Benchmark for Na2CaVO(PO4)2 (Pnma)

Volume
- expt.: 11.56 Å³/atom (diffraction)
- calculated, r2SCAN+U: 11.55 Å³/atom